Calculated properties

HfGe<sub>3</sub>O<sub>8</sub> in Cmmm, no. 65 was studied in PET-MAD-S 1.6 (machine-learned potential), where its volume equals 10.1 Å³/atom.
hexagonal Cr<sub>2</sub>N (-0.75% biaxial strain in the (0001) plane) was studied in LDA, where its density of states within about 0.2 eV of the Fermi energy equals 1.030 states/eV per atom.
Measurements on unstrained SiC (4H, P63mc) find an electronic permittivity of 6.78 (along c). Within GGA-PBE, 4H-SiC in P6<sub>3</sub>mc, no. 186 (+1.5% biaxial strain in the (0001) plane, other dimensions held) is found to have a lowest optical-branch frequency at the BZ center (negative for an imaginary mode) of 190.7 cm⁻¹ and a mean clamped-ion dielectric constant of 7.207.
Within PET-OMat-S (machine-learned potential), GeHf<sub>2</sub>N<sub>4</sub> in Pm, no. 6 is found to have a volume of 15.1 Å³/atom.
In experiments on unstrained Bi (R-3m), the volume is 35.38 Å³/atom (diffraction). Within rSCAN, rhombohedral Bi in R-3m (-1.5% biaxial strain in the (0001) plane) is found to have a volume of 36.6 Å³/atom.
Within GGA-PBEsol, InAl<sub>3</sub>N<sub>4</sub> in R-3m, no. 166 (at 20 GPa) is found to have an a of 2.895 angstrom, a lattice parameter c of 28.74 angstrom, a density of 6.014 g/cm³, an average nearest-neighbor distance ⟨d<sub>NN</sub>⟩ of 2.028 angstrom and an average distance from the Al site to its 6 nearest neighbors of 2.009 angstrom.
thortveitite-type Cd<sub>2</sub>As<sub>2</sub>O<sub>7</sub> was studied in GGA-PBEsol, where its formation energy from the elements equals -1.15 eV per atom.
Within AM05, TiZrBa<sub>2</sub>O<sub>6</sub> in Fm-3m, no. 225 is found to have a calculated minimum vertical band gap of 2.295 eV.